| compound | symmetry | system | theory | result | measured |
|---|---|---|---|---|---|
| B2 CoGa | Pm-3m | +0.75% biaxial strain in the (111) plane | DFT (r2SCAN) | lattice parameter a 2.854 Å; D_calc 9.193 g/cm^3; nearest-neighbor distance averaged over all atoms 2.451 Å; shortest Ga nearest-neighbour distance 2.451 Å; longest Ga–neighbour distance in the first coordination sphere 2.478 Å; εzz (z normal to the (111) plane) -0.485 % | unstrained CoGa (Pm-3m): a = 2.878 Å (diffraction) |
| CaFeOTe | P21/m | +1% biaxial strain in the (001) plane | DFT (r2SCAN) | lattice parameter a 4.131 Å; length of lattice vector b 6.129 Å; cell length c 6.904 Å; D_calc 4.769 g/cm^3; nearest-neighbor distance averaged over all atoms 2.309 Å; shortest Ca nearest-neighbour distance 2.337 Å | - |
| Ta3Sb4 | I4/mmm | - | DFT (r2SCAN) | lattice parameter a 3.609 Å; cell length c 22.39 Å; D_calc 11.72 g/cm^3; nearest-neighbor distance averaged over all atoms 2.873 Å | - |
| D019 Mn3Ge | - | -0.75% uniaxial strain along [0001] | DFT (r2SCAN) | lattice parameter a 5.471 Å; cell length c 4.350 Å; D_calc 6.994 g/cm^3; nearest-neighbor distance averaged over all atoms 2.676 Å; shortest Mn nearest-neighbour distance 2.676 Å; longest Mn–neighbour distance in the first coordination sphere 2.770 Å | unstrained Mn3Ge (hexagonal DO19, P63/mmc): a = 5.36, c = 4.32 Å |
| D8m Mo5Si3 | - | at 4 GPa | DFT (r2SCAN) | lattice parameter a 9.607 Å; cell length c 4.868 Å; D_calc 8.338 g/cm^3; nearest-neighbor distance averaged over all atoms 2.495 Å | Mo5Si3 (D8m, I4/mcm) at ambient pressure: a = 9.643, c = 4.91 Å; Mo5Si3 (I4/mcm) at ambient pressure: density 8.14 g/cm³ (X-ray) |
| TaPt2Pd | Pmmn | - | DFT (r2SCAN) | lattice parameter a 4.577 Å; length of lattice vector b 5.560 Å; cell length c 4.869 Å; D_calc 18.16 g/cm^3; nearest-neighbor distance averaged over all atoms 2.768 Å; shortest Ta nearest-neighbour distance 2.765 Å | - |
| M'-type LuTaO4 | - | +2% biaxial strain in the (100) plane | DFT (r2SCAN) | lattice parameter a 5.009 Å; length of lattice vector b 5.531 Å; cell length c 5.356 Å; D_calc 9.449 g/cm^3; nearest-neighbor distance averaged over all atoms 1.979 Å; shortest Lu nearest-neighbour distance 2.245 Å | LuTaO4 (M'-type fergusonite, P2/a, P2/c): a = 5.237, b = 5.424, c = 5.058 Å (ceramic, P2/a setting, powder XRD, on the paper's own axes); unstrained LuTaO4 (phase not stated): density 9.75 g/cm³ |
| Ba2MnP2O8 | C2/m | - | hybrid DFT (HSE06) | lattice parameter a 12.21 Å; length of lattice vector b 5.292 Å; cell length c 6.893 Å; D_calc 4.008 g/cm^3; nearest-neighbor distance averaged over all atoms 1.753 Å; angle between the a and c axes of the conventional cell 104.8 ° | - |
| CrTi2HfC2N2 | Cm | Cm order with 58% unlike pairs | DFT (r2SCAN) | lattice parameter a 10.14 Å; length of lattice vector b 3.091 Å; cell length c 10.66 Å; D_calc 7.651 g/cm^3; nearest-neighbor distance averaged over all atoms 2.112 Å | - |
| C8H6Se2 | P21/c | at 6 GPa | r²SCAN+D3(BJ) | lattice parameter a 8.963 Å; length of lattice vector b 5.206 Å; cell length c 7.116 Å; D_calc 2.820 g/cm^3; nearest-neighbor distance averaged over all atoms 1.210 Å; shortest C nearest-neighbour distance 1.073 Å | - |
| YTi3N4 | P63/mmc | - | DFT (PBEsol) | lattice parameter a 3.057 Å; cell length c 20.33 Å; D_calc 5.824 g/cm^3; nearest-neighbor distance averaged over all atoms 2.142 Å | - |
| Sr4Al6O12S | I-43m | - | DFT (r2SCAN) | lattice parameter a 9.280 Å; D_calc 3.061 g/cm^3; nearest-neighbor distance averaged over all atoms 1.927 Å | a = 9.257 Å (powder X-ray diffraction) |
| Hf2FePtSb2 | I-42d | +1.2% biaxial strain in the (001) plane | hybrid DFT (HSE06) | lattice parameter a 6.276 Å; cell length c 12.16 Å; D_calc 11.81 g/cm^3; nearest-neighbor distance averaged over all atoms 2.649 Å; shortest Hf nearest-neighbour distance 2.644 Å; longest Hf–neighbour distance in the first coordination sphere 3.334 Å | - |
| YbCuGe | P63/mmc | - | DFT (PBEsol) | lattice parameter a 4.265 Å; cell length c 6.701 Å; D_calc 9.730 g/cm^3; nearest-neighbor distance averaged over all atoms 2.634 Å | YbCuGe (hexagonal): density 9.49 g/cm³ (298 K) |
| Hf6VSb2 | P-62m | at 1.5 GPa | DFT (r2SCAN) | lattice parameter a 7.643 Å; cell length c 3.693 Å; D_calc 12.13 g/cm^3; nearest-neighbor distance averaged over all atoms 2.816 Å; shortest Hf nearest-neighbour distance 2.617 Å; longest Hf–neighbour distance in the first coordination sphere 3.693 Å | - |
| C6H12N3OP | R3m | at 4 GPa | HSE06+D3 | lattice parameter a 8.726 Å; cell length c 7.071 Å; D_calc 1.850 g/cm^3; nearest-neighbor distance averaged over all atoms 1.170 Å; shortest C nearest-neighbour distance 1.087 Å; longest C–neighbour distance in the first coordination sphere 1.091 Å | C6H12N3OP (R3m) at ambient pressure: a = 9.28, c = 7.301 Å (diffraction) |
| Nb2CS2 | R-3m | - | r²SCAN+D3(BJ) | lattice parameter a 3.277 Å; cell length c 25.45 Å; D_calc 5.514 g/cm^3; nearest-neighbor distance averaged over all atoms 2.335 Å; shortest Nb nearest-neighbour distance 2.234 Å; longest Nb–neighbour distance in the first coordination sphere 2.485 Å | a = 3.274, c = 25.465 Å (diffraction) |
| ZrCoGe | Pnma | - | DFT (r2SCAN) | lattice parameter a 6.543 Å; length of lattice vector b 3.923 Å; cell length c 7.172 Å; D_calc 8.038 g/cm^3; nearest-neighbor distance averaged over all atoms 2.502 Å; shortest Zr nearest-neighbour distance 2.730 Å | - |
| PbSi3C2Ge2 | Cm | at 1.5 GPa | DFT (r2SCAN) | lattice parameter a 10.91 Å; length of lattice vector b 3.083 Å; cell length c 8.631 Å; D_calc 5.348 g/cm^3; nearest-neighbor distance averaged over all atoms 2.094 Å | - |
| GeSe2 | P41212 | - | DFT (r2SCAN) | lattice parameter a 6.226 Å; cell length c 8.634 Å; D_calc 4.576 g/cm^3; nearest-neighbor distance averaged over all atoms 2.354 Å; shortest Se nearest-neighbour distance 2.354 Å; longest Se–neighbour distance in the first coordination sphere 2.403 Å | GeSe2 (amorphous): density 4.16 g/cm³ (293 K) |
| Ti12FeCo3 | C2/m | -3% biaxial strain in the (001) plane | DFT (r2SCAN) | lattice parameter a 9.868 Å; length of lattice vector b 8.569 Å; cell length c 5.512 Å; D_calc 5.837 g/cm^3; nearest-neighbor distance averaged over all atoms 2.483 Å; shortest Fe nearest-neighbour distance 2.447 Å | - |
| CuSn2Sb3 | Cc | at 4 GPa | DFT (r2SCAN) | lattice parameter a 7.589 Å; length of lattice vector b 13.12 Å; cell length c 7.582 Å; D_calc 6.225 g/cm^3; nearest-neighbor distance averaged over all atoms 2.576 Å; shortest Sb nearest-neighbour distance 2.467 Å | - |
| RuCoCu2Al6 | P3m1 | - | DFT (r2SCAN) | lattice parameter a 4.094 Å; cell length c 9.986 Å; D_calc 5.143 g/cm^3; nearest-neighbor distance averaged over all atoms 2.435 Å | - |
| HfTiSe2Te2 | P3m1 | - | r²SCAN+D3(BJ) | lattice parameter a 3.749 Å; cell length c 25.79 Å; D_calc 6.766 g/cm^3; nearest-neighbor distance averaged over all atoms 2.694 Å | - |